First-principles data

Compound; Symmetry; Case; Functional; Remark; Result; lab value
intermetallic Sc4HfTiIn6; I4/mmm; -; N12; doubtful; mean atomic volume 20.9 Å3/atom; -
intermetallic Fe2RuCd3; P4/mmm; -; DFT-r2SCAN; -; "density of states N(E) averaged over approximately EF ± 0.2 eV 0.524 states/eV per atom; spin polarization P close to the Fermi level -44.43 %; largest on-site spin moment 2.979 μ_B"; -
alpha-Ga2O3; R-3c; -1.2% biaxial strain in the (10-10) plane; DFT-PBEsol; without LO-TO splitting; highest optical phonon frequency at Γ 689 cm⁻¹; Ga2O3 (corundum, R-3c): highest zone-centre phonon = 686.7 cm⁻¹ (film, Raman scattering)
francium zinc fluoride Fr2ZnF5; P4/mmm; -1% uniaxial strain along [110]; DFT-HSE06; without LO-TO splitting; highest optical phonon frequency at Γ 471 cm⁻¹; -
Li2ZnSnS2Se2; C2; -; DFT-HSE06; -; formation energy from the elements -0.97 eV atom⁻¹; -
strontium magnesium hydride SrMg2H6; P-31m; -; vdW-DF-C09; without LO-TO splitting; highest optical phonon frequency at Γ 1350 cm⁻¹; -
RuIn3; P42/mnm; +2% biaxial strain in the (110) plane, other dimensions held; DFT-HSE06; -; calculated electronic band gap 0.57 eV; -
NbSSe3W; P3m1; -; GFN1-xTB (tight binding); -; mean atomic volume 17.8 Å3/atom; -
intermetallic LaYCu2Ga6; Amm2; -; DFT-r2SCAN; -; "calculated density 7.004 g cm⁻³; nearest-neighbor distance averaged over all atoms 2.540 angstrom; cell length a 5.931 angstrom; b-axis length 5.915 angstrom; unit-cell parameter c 10.45 angstrom; average Ga-site bond length (first coordination sphere) 2.418 angstrom"; -
Mg3Cd; Fm-3m; on the lattice of Mg3Nd; SOGGA; -; lowest zone-center optical phonon frequency (negative if imaginary) 81.56 cm⁻¹; -
2H-VSe2; P63/mmc; -; r²SCAN+rVV10; -; formation energy from the elements -0.85 eV atom⁻¹; -
intermetallic CaPtNiGa2; I-4m2; -; DFT-PBEsol; -; intrinsic resistivity at 300 K 18.6 μΩ cm; -
Hg3Se5TeZn3; P3m1; -; DFT-r2SCAN; -; lowest zone-center optical phonon frequency (negative if imaginary) 15.96 cm⁻¹; -
cesium vanadium manganese fluoride Cs2VMnF6; Fm-3m; -; DFT-r2SCAN; -; largest on-site spin moment 4.461 μ_B; -
Mg4OSb2; I4/mmm; on the lattice of Mg4Bi2O; DFT-PBEsol; doubtful: the gap is so narrow that the bands may be crossed or inverted; calculated electronic band gap 0.05 eV; -
silver cadmium zirconium sulfide Ag2CdZrS4; I-42m; -1.5% biaxial strain in the (100) plane, other dimensions held; DFT-PBEsol; -; "E(ε) − E(0) 4.395 meV per atom; average in-plane stress (σxx + σyy)/2 (tensile > 0) -2.024 GPa"; -
scandium sodium copper oxide Sc2NaCuO4; R-3m; 2 + 2 superlattice; SevenNet-l3i5 (machine-learned potential); -; mean atomic volume 13.8 Å3/atom; -
titanium gold indium nitride Ti4AuInN2; P-6m2; -; PET-OMat-S (machine-learned potential); -; formation energy from the elements -1.13 eV atom⁻¹; -
intermetallic InAl2; R-3m; -; DFT-r2SCAN; -; mean atomic volume 23.1 Å3/atom; -
Na2LiBrI2; Cmcm; -; AM05; doubtful: it includes the strain energy of another functional's geometry; enthalpy of mixing ΔH_mix from the I4/mmm end members Na3BrI2 and Li3BrI2 9.776 meV per atom; -
intermetallic RhPtZnIn; Pmmm; -; DFT-PBEsol; -; "Poisson's ratio (Hill) 0.331; longitudinal wave speed cL in a polycrystal 4.619 km s⁻¹; speed of sound (shear waves, polycrystal) 2.323 km s⁻¹; θD from elastic constants 313.1 K"; -
intermetallic CdNi; R-3m; -; MS0; -; mean atomic volume 15.1 Å3/atom; CdNi (Fd-3m): volume = 15.39 Å³/atom (diffraction)
SbRh3; Pm-3m; +1.2% biaxial strain in the (001) plane; PBEsol+SOC; -; mean atomic volume 15.1 Å3/atom; -
calcium manganese chloride CaMnCl6; C2; -; rVV10; -; net magnetic moment μ 0.38 Bohr magnetons per atom; -
TlIO3; R3m; -; DFT-PBEsol; -; lowest zone-center optical phonon frequency (negative if imaginary) 45.79 cm⁻¹; -
niobium rhodium germanide NbRhGe; F-43m; +1.5% uniaxial strain along [110]; MS0; -; mean atomic volume 17.4 Å3/atom; -
intermetallic TaW2Ti; Imm2; -; MACE-MPA-0 (machine-learned potential); -; formation energy from the elements -0.07 eV atom⁻¹; -
gamma-CuTi-type AgTi; -; -; DFT-r2SCAN; -; "cell length a 2.893 angstrom; unit-cell parameter c 8.183 angstrom; calculated density 7.550 g cm⁻³; nearest-neighbor distance averaged over all atoms 2.838 angstrom"; a = 2.903 Å
intermetallic GdIr2Ga2; I4/mmm; -1% uniaxial strain along [001]; DFT-PBEsol; -; "cell length a 4.211 angstrom; unit-cell parameter c 9.873 angstrom; calculated density 12.92 g cm⁻³; nearest-neighbor distance averaged over all atoms 2.599 angstrom; minimum first-shell distance around Ir 2.447 angstrom; largest Ir–ligand distance in the first coordination shell 2.447 angstrom"; -
B2CaO3S3Zr; P1; -; WC; -; hole effective mass mh* harmonically averaged over directions 1.077 mₑ; -
intermetallic Sc3CoAu2; P4/mmm; -; DFT-HSE06; -; "density of states N(E) averaged over approximately EF ± 0.2 eV 0.520 states/eV per atom; spin polarization P close to the Fermi level 1.24 %; largest on-site spin moment 1.772 μ_B"; -
barium tin germanide Ba2SnGe; Amm2; -; MACE-MPA-0 (machine-learned potential); -; formation energy from the elements -0.64 eV atom⁻¹; -